Simulation summary

Formula  Space group  Case  Functional  Remark  Result  measured
CsRbLiSb  P21/m, #11  -  PBEsol  doubtful: two programs disagree under PBEsol  hole mass (harmonic mean over directions) 1.623 m_e  -
cubic cesium lead bromide  -  -  PBEsol  -  hole mass (harmonic mean over directions) 0.135 m_e  CsPbBr3 (Pnma): hole mass 0.26 m_e (angle-resolved photoelectron spectroscopy)
BeZnSi2As4  C2  -  r2SCAN  -  hole mass (harmonic mean over directions) 0.235 m_e  -
MgZnCdSe2Te  Cmc21, #36  -  LDA  -  hole mass (harmonic mean over directions) 0.301 m_e; energy of mixing from MgZn2Se2Te and MgCd2Se2Te in the Cmc21 structure -4.705 meV/atom  -
Cs2HOCl  P21/m  -  TASK  doubtful  hole mass (harmonic mean over directions) 5.700 m_e  -
Na2ZrCl6  R-3  sheet, 1 layer  HSEsol  doubtful  hole mass (harmonic mean over directions) 5.649 m_e  -
2H-WS2  P63/mmc  -  rev-vdW-DF2  -  hole mass (harmonic mean over directions) 0.686 m_e  WS2 (single-layer 2H, P63/mmc): hole mass 0.45 m_e (monolayer, doped, 85 K, ARPES)
GaB4AsP3Sb  P1, #1  -  HSE06  -  hole mass (harmonic mean over directions) 0.309 m_e; energy of mixing from GaB4P4Sb and GaB4As4Sb in the I-4 structure 2.168 meV/atom  -
lanthanum lutetium oxide  C2/m, #12  -  r2SCAN-L  doubtful  hole mass (harmonic mean over directions) 2.347 m_e  -
ilmenite-type MgGeO3  R-3  -  SCAN  -  hole mass (harmonic mean over directions) 1.932 m_e  -
Cu2ZnSiSSe3  Cm, #8  -  TM  -  hole mass (harmonic mean over directions) 0.372 m_e  -
Mg2Sn2GeO8  C2/m  -  PBEsol  -  hole mass (harmonic mean over directions) 2.750 m_e; shear modulus (Hill average) 43.14 GPa; Young's modulus (Hill average) 113.0 GPa; Poisson's ratio (Hill average) 0.309; longitudinal speed of sound in a polycrystal 5.439 km/s  -
Cd2SnPbP4  I-4, #82  -  HSEsol  -  hole mass (harmonic mean over directions) 0.130 m_e  -
AlGaSe2  Cm  -  HSE06+D3(BJ)  -  hole mass (harmonic mean over directions) 0.348 m_e; shear modulus (Hill average) 22.17 GPa; Young's modulus (Hill average) 55.29 GPa; highest zone-centre vibration of the computed cell 414.5 cm⁻¹; energy of mixing from GaSe and AlSe in the R-3m structure -15.89 meV/atom; Poisson's ratio (Hill average) 0.247  -
BiSb3V4O16  P2, #3  -  PBEsol  doubtful: two programs disagree under PBEsol  hole mass (harmonic mean over directions) 2.088 m_e  -
Al2PbBr6  R3, #146  -  optPBE-vdW  -  hole mass (harmonic mean over directions) 1.394 m_e  -